Compound & Symmetry & System & Method & Remark & Result & experiment \\
\hline
FeIn$_3$Zr$_2$ & P6$_3$/mmc, #194 & same cell size and shape as Zr$_2$FeAl$_3$ & LDA+SOC & doubtful & highest spin moment of any atom 0.080 μB & - \\
BCaF$_5$ & Pmn2$_1$, #31 & - & SevenNet-0 (machine-learned potential) & without LO-TO splitting & ω$_{max}$(Γ) 1135 cm⁻¹ & - \\
HfMn$_2$Ni$_9$ & P4/mmm, #123 & +1.5% [100] uniaxial strain & r2SCAN & - & calculated band gap 0.00 eV & - \\
fcc Ar & Fm-3m & at 4.5 GPa & PET-OMat-S+D3(BJ) (machine-learned potential) & - & mean atomic volume 29.4 Å³ per atom & - \\
W5Co & Cmmm & -1.5% uniaxial strain along [100] & r2SCAN & - & net spin moment 0.36 μB per atom & - \\
Mn2Fe9Co & P-6m2 & - & MEAM (force field) & - & modulus of rigidity (Hill average) 46.71 GPa; polycrystalline Young's modulus (Hill) 128.5 GPa; elastic constant C$_{11}$ 236.4 GPa; elastic constant C$_{12}$ 149.6 GPa; elastic constant C$_{13}$ 123.6 GPa; elastic constant C$_{33}$ 278.4 GPa & - \\
SnGe2SiSe8 & P-4 & -1% biaxial strain in the (100) plane & mTASK & - & calculated band gap 2.86 eV & - \\
ε-nickel nitride & - & +1% [1-100] uniaxial strain & r2SCAN & - & cell length a 4.603 Å; c-axis lattice parameter 4.226 Å; density 8.197 g/cc; average nearest-neighbour interatomic distance 1.863 Å; minimum first-shell coordination distance d$_{min}$ of Ni 1.861 Å; distance from nickel to the furthest atom in its first coordination sphere 1.869 Å & unstrained Ni3N (P6322): a = 4.594, c = 4.325 Å (powder X-ray diffraction); unstrained Ni3N (hexagonal, P6322): density = 7.66 g/cm³ \\
MnAg6Pt2 & Immm & spins ferromagnetic & PBEsol & - & cell length a 4.073 Å; b 8.294 Å; c-axis lattice parameter 8.474 Å; density 12.67 g/cc; average nearest-neighbour interatomic distance 2.737 Å & - \\
Al$_7$NiPt$_4$Rh$_2$ & C2/m, #12 & - & PET-OMat-S (machine-learned potential) & - & mean atomic volume 14.1 Å³ per atom & - \\
CeNiRhSbSn & P4/nmm, #129 & - & PBEsol & - & net spin moment 0.07 μB per atom & - \\
MAX-phase AlNTi$_2$ & - & +0.8% [0001] uniaxial strain & r2SCAN & - & mean atomic volume 13.2 Å³ per atom & - \\
ordered Ba$_{0.5}$Sr$_{0.5}$ZrO$_3$ & Imm2, #44 & - & rigid-ion Morse (force field) & - & mean atomic volume 14.5 Å³ per atom & - \\
NiS$_4$W & P2/c, #13 & - & HISS & - & mean atomic volume 16.0 Å³ per atom & - \\
CoIrNb$_2$ & Pmn2$_1$, #31 & biaxial ε$_∥$ = -3%, (010) plane & PET-MAD-S 1.6 (machine-learned potential) & doubtful: it relaxed to a cell whose proportions differ from the given one's by over 8% & mean atomic volume 15.6 Å³ per atom & - \\
TiNb2Mo9 & Immm & - & PBEsol & - & mean atomic volume 15.6 Å³ per atom & - \\
Zn3InAlSe6 & R3 & +3% biaxial strain in the (0001) plane & MACE-MPA-0 (machine-learned potential) & - & mean atomic volume 26.9 Å³ per atom & - \\
TaFeTe2 & P3m1 & spins parallel & HSE06+D3(BJ) & - & electronic DOS in a window of about ±0.4 eV centered on the Fermi energy 0.300 states/eV per atom; near-E$_F$ spin polarization -90.92 %; highest spin moment of any atom 2.104 μB & - \\
Co$_2$GaHf & Pm-3m, #221 & - & r2SCAN & - & electronic DOS in a window of about ±0.4 eV centered on the Fermi energy 0.381 states/eV per atom; near-E$_F$ spin polarization 27.69 %; highest spin moment of any atom 0.898 μB & - \\
In$_5$Lu$_3$ & Cmmm, #65 & same cell size and shape as Sc$_3$In$_5$ & r2SCAN & - & incompressibility 88 GPa & - \\
Au$_2$Pb$_3$ & P6$_3$/mmc, #194 & biaxial ε$_∥$ = -0.5%, (0001) plane & HSE06 & - & calculated band gap 0.00 eV & - \\
Ca$_2$O$_8$Si$_3$ & C2/m, #12 & biaxial ε$_∥$ = -1%, (001) plane & B3PW91 & - & calculated minimum vertical band gap 7.036 eV; median photon energy of the optical transitions 15.05 eV & - \\
AlTi$_6$W$_5$ & Immm, #71 & +3% [100] uniaxial strain & vdW-DF2 & - & calculated band gap 0.00 eV & - \\
HfNiGe2 & Pmn21 & -1.5% biaxial strain in the (100) plane & r2SCAN & - & electronic DOS in a window of about ±0.2 eV centered on the Fermi energy 0.378 states/eV per atom; energy difference ΔE with respect to the unstrained lattice 4.512 meV/atom; average in-plane normal stress (+ tensile, − compressive) -3.052 GPa & - \\